First-principles data

## Cu3Sc2AlO6 (space group #12)
DFT (LDA) results
remark: doubtful
directional harmonic mean hole mass ⟨1/mh*⟩⁻¹: 2.724 m_0

## ordered Al0.25Ga0.75P0.5As0.25Sb0.25 (space group #25)
MN15-L results
computed energy band gap: 0.9 eV

## CdSnZn2Te4 (space group I-4), -1.5% uniaxial strain along [001]
hybrid DFT (HSE06) results
mean atomic volume: 34 Å3/atom

## MgVI4 (space group #166)
PBE0 results
net magnetization: 0.5 μB per atom

## ZrCo2P2 (space group #164)
MACE-MPA-0 (machine-learned potential) results
mean atomic volume: 14 Å3/atom

## Al3BNP3 (space group #8), pressure: 4 GPa
DFT (r2SCAN) results
remark: without LO-TO splitting
highest optical phonon frequency at Γ: 713 1/cm

## Ca2La4CoNi3 (space group #8), under biaxial strain of -2% in the (001) plane
r2SCAN+SOC results
density of states within about 0.2 eV of the Fermi energy: 0.797 states/eV per atom
energy difference ΔE with respect to the unstrained lattice: 5.683 meV per atom
half-trace of the in-plane stress tensor (compression negative): -1.611 GPa

## ZnSiN2 (space group #160), pressure: 9 GPa
DFT-PBEsol results
computed energy band gap: 0.9 eV

## Ni2GaAl (space group Fm-3m)
SOGGA results
lowest optical phonon frequency at Γ (imaginary shown as negative): 168.7 1/cm

## ICl3 (space group #2), pressure: 4 GPa
HSE06+D3 results
remark: without LO-TO splitting
highest optical phonon frequency at Γ: 376 1/cm

## SnSi6C (space group #6)
DFT (r2SCAN) results
remark: without LO-TO splitting
highest optical phonon frequency at Γ: 729 1/cm

## GaAlB3N5 (space group #160), pressure: 10 GPa
DFT-PBEsol results
computed energy band gap: 2.1 eV

## MgZn5S2Te4 (space group P3m1), at 6 GPa
GLLB-SC results
computed direct gap Eg,dir: 0.894 eV

## GeF2 (space group #19)
DFT (LDA) results
mean atomic volume: 14 Å3/atom
experiment: volume 16.73 Å³/atom (diffraction)

## Au5In (space group #189)
DFT (LDA) results
mean atomic volume: 17 Å3/atom

## Mg2Cu3S4Te (space group #160), uniaxial strain ∥ [0001]: +3%, transverse dimensions constant
PET-OMat-S (machine-learned potential) results
energy difference ΔE with respect to the unstrained lattice: 5.574 meV per atom
uniaxial stress (tension positive): 2.660 GPa